{"compound": "KNiCl3", "space_group": "Pm-3m, cubic", "method": "HSE06 hybrid DFT", "remark": "not the ground state; doubtful", "enthalpy of formation [eV/atom]": -1.17}
{"compound": "Rb2KCu3As2", "space_group": "R-3m", "method": "MACE-MPA-0 (machine-learned potential)", "volume per atom [Å^3/atom]": 27.5}
{"compound": "ScBi", "space_group": "Pm-3m, cubic", "method": "r2SCAN meta-GGA", "lattice constant a [angstrom]": 3.715, "crystallographic density D_x [g/cc]": 8.226, "mean distance to the closest neighbouring atom [angstrom]": 3.217}
{"compound": "Mg5HgS4Se2", "space_group": "P3m1", "system": "-4.5% biaxial strain in the (11-20) plane", "method": "MGGAC", "strong-absorption onset (α = 10 μm⁻¹) [eV]": 4.213, "spectral reflectance at 589 nm [%]": 14.30, "index of refraction at 589 nm": 2.216, "extinction coefficient at 589 nm": 0.005, "index of refraction at 193 nm": 2.847, "extinction coefficient at 193 nm": 0.771}
{"compound": "PbPtO3", "space_group": "Cmcm, orthorhombic", "system": "at the lattice parameters of BaPtO3", "method": "GLLB-SC", "m_h* (harmonic average over directions) [m_0]": 0.924}
{"compound": "In3Al3P2As4", "space_group": "P3m1, trigonal", "method": "DFT (PBEsol)", "electron effective mass [m_0]": 0.06}
{"compound": "B2 TiAu", "space_group": "Pm-3m, cubic", "experiment": "TiAu (orthorhombic Pmma): ordered moment 0.15 μB (for Ti, neutron diffraction)", "method": "r2SCAN+SOC", "average DOS within approximately ±0.2 eV of the Fermi level [states/eV per atom]": 0.802, "highest spin moment of any atom [μB]": 0.813, "maximum on-site orbital magnetic moment (absolute value) [μB]": 0.026}
{"compound": "HfP2O6F2", "space_group": "P-3m1, trigonal", "method": "r2SCAN+D3(BJ)", "electron effective mass [m_0]": 0.95}